First-principles data

Formula	Space group	System	Theory	Remark	Result	expt.
GeSc2SeTe3	Imm2	-	DFT (PBEsol)	-	density 5.540 g/cm³; mean distance to the nearest neighbour 2.792 Å; lattice constant a 5.704 Å; lattice constant b 5.725 Å; lattice constant c 11.46 Å; mean distance from the Sc site to its 6 nearest neighbours 2.846 Å	-
hexagonal AgAl₃	P-6m2	-	WC	without LO-TO splitting	top optical phonon 323 cm-1	-
TiW4Ru5	P4/mmm	+2.4% biaxial strain in the (001) plane, other dimensions held	DFT (PBEsol)	-	density of states within about 0.2 eV of the Fermi level 0.887 states/eV per atom; energy relative to the unstrained cell 32.67 meV/atom; mean in-plane stress, positive in tension 14.68 GPa	-
RuPtAgAl	P-43m	-	DFT (PBEsol)	-	density 12.24 g/cm³; mean distance to the nearest neighbour 2.657 Å; lattice constant a 6.160 Å	-
trigonal SnSi₂	P3m1	-	DFT-LDA	-	energy of formation 0.15 eV/atom	-
monoclinic Co₂Ni	Cm	+3% axial strain in the [001] direction	r2SCAN meta-GGA	-	net moment 1.45 μB/atom	-
ZrSi4C3Ge2	R3m	at 6 GPa	DFT (PBEsol)	doubtful: the cells may differ in a second way, such as a distortion that only some of them made, so their differences needn't come from the stated change	density of states within about 0.2 eV of the Fermi level 0.388 states/eV per atom	-
wurtzite SiGe	-	hexagonal wurtzite as starting point	DFT (PBE)	-	bulk modulus 75 GPa	-
ScPtCu4	F-43m	-	DFT-LDA	-	density 10.73 g/cm³; mean distance to the nearest neighbour 2.515 Å; lattice constant a 6.739 Å; mean distance from the Sc site to its 16 nearest neighbours 2.825 Å	-
Cu3Au-type MnPt₃	-	-	DFT (PBEsol)	-	lattice constant a 3.872 Å; density 18.31 g/cm³; mean distance to the nearest neighbour 2.738 Å	a = 3.9 Å (diffraction)
tetragonal Y₂ScInN₄	I4/mmm	under biaxial strain of +2% in the (110) plane	DFT (PBEsol)	-	volume 13.7 Å³/atom	-
monoclinic Pt₇PdGeSi₇	Pm	+1.5% axial strain along [001] at fixed cross-section	SevenNet-0 (machine-learned potential)	-	energy relative to the unstrained cell 2.418 meV/atom; uniaxial stress, positive in tension 3.272 GPa	-
trigonal Nb₂Mo₂SSe₇	P3m1	-	DFT-LDA	-	energy of formation -0.83 eV/atom	-
trigonal Mo₂SSe₃	P3m1	+3.6% axial strain along [0001] at fixed cross-section	DFT (PBEsol)	-	calculated smallest direct gap 0.948 eV	-
B2 LaMg	-	-	MACE-MPA-0 (machine-learned potential)	without LO-TO splitting	top optical phonon 199 cm-1	-
orthorhombic TaNbV₂O₁₀	Amm2	under biaxial strain of +2% in the (001) plane	DFT (PBE)	-	volume 16.3 Å³/atom	-